DFT results

According to PET-MAD-S 1.6 (machine-learned potential), BaSi [Cmcm] has a formation enthalpy of -0.55 eV per atom. In experiments on it, the formation enthalpy is -100.2 kJ/mol (powder, Knudsen effusion vapour pressures). According to PBEsol, a two-dimensional structure of W2MoS4Se2 (both in-plane lattice constants changed by +4%) has a ⟨dNN⟩ of 2.449 Å, a z_max − z_min of the atomic positions of 3.210 Å, a distance from selenium to the closest atom in its first coordination shell of 2.539 Å and a largest Se–ligand distance in the first coordination shell of 2.550 Å. According to r²SCAN, zincblende Si0.5Ge0.5 (remark: without LO-TO splitting) has a highest phonon wavenumber at q = 0 (without LO–TO splitting) of 413 cm-1. When Si0.5Ge0.5 (diamond-type random alloy, Fd-3m) is measured, the highest zone-centre phonon is 490 cm⁻¹ (film, 300 K, Raman scattering). At the LDA level, rock-salt TiN [Fm-3m] (remark: without LO-TO splitting) shows a highest phonon wavenumber at q = 0 (without LO–TO splitting) of 553 cm-1. According to PBE, ZrVF6 [I4/mmm] has a calculated band gap of 1.16 eV. According to LDA, AgCuAl2 [P4mm] (remark: doubtful) has a Fermi velocity averaged over the Fermi surface of 8.903 10⁵ m/s. According to PBEsol, ordered Ba0.5Ca0.5Mg2As2 [P2/m] (ε_biax = -2.4% in the (001) plane, all other strains zero) (remark: doubtful) has an average high-frequency dielectric constant of 9.428 and a directionally averaged long-wavelength refractive index of 3.071. At the GFN1-xTB (tight binding) level, ordered W0.5Mo0.5S2 [P-6m2] (biaxial ε∥ = +0.5%, (0001) plane) (remark: doubtful: it relaxed to a cell whose proportions differ from the given one's by over 8%) shows a harmonic mean of the directional hole effective masses of 0.706 mₑ, a strain-induced change in total energy of 0.563 meV atom⁻¹ and an average in-plane stress (tensile positive) of 1.040 GPa. According to PET-MAD-S 1.6 (machine-learned potential), rhombohedral GeSe (biaxial ε∥ = +2%, (0001) plane) (remark: doubtful: it relaxed to a cell whose proportions differ from the given one's by over 8%; without LO-TO splitting) has a highest phonon wavenumber at q = 0 (without LO–TO splitting) of 159 cm-1. Experimentally, unstrained GeSe (gamma, hexagonal layered, P63mc) has a highest zone-centre phonon of 269 cm⁻¹ (Raman spectroscopy). According to PBE, Ti4V2CN [P-3m1] has a N(E) within ~0.2 eV of EF of 1.130 states/eV per atom. At the SevenNet-l3i5 (machine-learned potential) level, BaNbSb2 [I4/mmm] shows a single-crystal elastic constant C44 of 10.89 GPa, a Poisson's ratio (Hill) of 0.379, an aggregate compressional wave velocity VP of 3.248 km s⁻¹, a transverse elastic wave velocity in the polycrystal of 1.432 km s⁻¹ and a θD from elastic constants of 153.4 K. At the PBE level, ordered Ca0.5Sr0.5TiO3 [P4mm] shows a lattice constant a of 3.893 Å, a lattice constant c of 8.040 Å, a calculated density of 4.354 g/cc, a ⟨dNN⟩ of 2.031 Å, a distance from strontium to the closest atom in its first coordination shell of 2.637 Å and a largest Sr–ligand distance in the first coordination shell of 3.031 Å.